Comparing methods with experiment: volume

### Sm2Te4O11 (C2/c)
| source | value | notes |
|---|---|---|
| r²SCAN | 15.09 Å³/atom | calculated |
| experiment | 14.91 Å³/atom | 298 K, diffraction |

### Zr3NiSb7 (Pnma)
| source | value | notes |
|---|---|---|
| r²SCAN | 22.86 Å³/atom | calculated |
| experiment | 22.50 Å³/atom | 295 K, diffraction |

### CaFeSi2O6 (C2/c)
| source | value | notes |
|---|---|---|
| GGA-PBEsol | 11.03 Å³/atom | calculated |
| PBE+D3 | 11.18 Å³/atom | calculated |
| r2SCAN+U | 11.31 Å³/atom | calculated |
| optB88-vdW | 11.23 Å³/atom | calculated |
| PBE0 | 11.36 Å³/atom | calculated |
| HSE | 11.37 Å³/atom | calculated |
| r²SCAN | 11.22 Å³/atom | calculated |
| r2SCANh | 11.19 Å³/atom | calculated |
| experiment | 11.27 Å³/atom | 298 K, diffraction |
| experiment | 11.25 Å³/atom | diffraction |
| experiment | 11.35 Å³/atom | diffraction |
| experiment | 11.27 Å³/atom | 297 K, diffraction |

### C6H6ClN (P21/c)
| source | value | notes |
|---|---|---|
| r2SCAN+rVV10 | 10.16 Å³/atom | calculated |
| experiment | 10.88 Å³/atom | 200 K, diffraction |